Calculated properties

- Mg2Zn (Ibam): r2SCAN calculated density 3.27 g/cm³, energy relative to competing phases 3 meV atom⁻¹, cohesive energy 1.71 eV atom⁻¹, DOS at E_F 0.36 per eV per atom
- Ca3OBr6 (P-3): HSE06 calculated smallest direct gap 4.55 eV
- LaTh2Ru3 (P2/c): r2SCAN (remark: with spin-orbit coupling) energy relative to competing phases 52 meV atom⁻¹
- Hf2CO2 (P-3m1): r2SCAN+rVV10 shear modulus 129 GPa, Young's modulus 330 GPa
- β-Y2Si2O7 (C2/m): r2SCAN+rVV10 mean specific surface energy of the Wulff polyhedron 1.39 J/m², fraction of the Wulff shape covered by the predominant {hkl} family 37 %, flatness of the equilibrium crystal habit 1.1, elongation of the Wulff polyhedron 1.1, sphericity of the equilibrium crystal shape 0.92, E_form (5 nm NP) -3.404 eV atom⁻¹
- As2S3 (I213): r2SCAN+rVV10 smallest principal effective mass of holes 3.25 m₀, highest hole effective mass in any crystal direction 3.25 m₀, energy separation between the VBM and the opposite-spin valence band edge 0.00 eV, energy separation to the next band at the valence band maximum 0.15 eV
- K2ZnZrSe3S (Cm): r2SCAN mean atomic volume 26 Å³/atom
- Ta2CrFeC3(101) surface (Cm): r2SCAN surface energy 2.0 J/m²
- Sr3Bi2O (Cmcm): r2SCAN+rVV10 elongation of the Wulff polyhedron 1.02, flatness of the equilibrium crystal habit 1.18, fraction of the Wulff shape covered by the predominant {hkl} family 21 %, mean specific surface energy of the Wulff polyhedron 0.67 J/m², E_form (5 nm NP) -1.503 eV atom⁻¹, sphericity of the equilibrium crystal shape 0.95
- GaHf2TaO8 (Imm2): derived from the study of a defect (r2SCAN, against HSE06's band edges), and from the study of self-trapping (r2SCAN, with the carrier's self-interaction removed) hole-to-proton replacement energy -1.54 eV
- BiAu3O6(11-20) surface (R3m): r2SCAN surface energy 0.6 J/m²
- VO2F (Cmcm): HSE06 calculated electronic band gap 2.8 eV
- Zn3WO6 (I-42m): HSE06 calculated electronic band gap 3.6 eV
- SrPt4P6 (R-3): HSE06 calculated electronic band gap 1.2 eV
- SiNF (Pca21): HSE06 calculated smallest direct gap 7.34 eV
- ilmenite-type LiTaO3 (R-3): r2SCAN+rVV10 mean atomic volume 11 Å³/atom [expt.: LiTaO3 (R3c): volume = 10.56 Å³/atom (diffraction)]
- Zr4NbC5 (I4/mmm): r2SCAN magnetic moment per atom 0.0 μB per atom
- Cs2InGaF6 (Fm-3m), gap: HSE06: the Bethe-Salpeter equation (on r2SCAN's bands) Bethe-Salpeter binding energy E_b of the first singlet exciton 1.115 eV, splitting between the lowest singlet and the lowest bright exciton 0.000 meV, energy of the first non-dark singlet exciton relative to the lowest singlet 0.000 meV, total oscillator strength f_tot of the first bright exciton 12.89 per nm³, polarization-maximized oscillator strength of the lowest bright excitonic transition 12.9 per nm³, exciton singlet–triplet splitting 1550.0 meV
- Ca3MoRe4O20 (Cc): r2SCAN ΔH_f -2.3 eV atom⁻¹
- LaBiO4 (P21/c): the RPA on formation and cohesion (on r2SCAN's orbitals) RPA formation energy -2.14 eV atom⁻¹
- KCuZrS3 (Cmcm): r2SCAN+rVV10 mean atomic volume 21 Å³/atom
- Li3Ga7N8(001) surface (Pmc21): r2SCAN surface energy 0.7 J/m²
- Ti2TaO2N(10-13) surface (P3121): r2SCAN surface energy 2.1 J/m²
- Ta6Au2C3 (R-3m): r2SCAN mean atomic volume 15 Å³/atom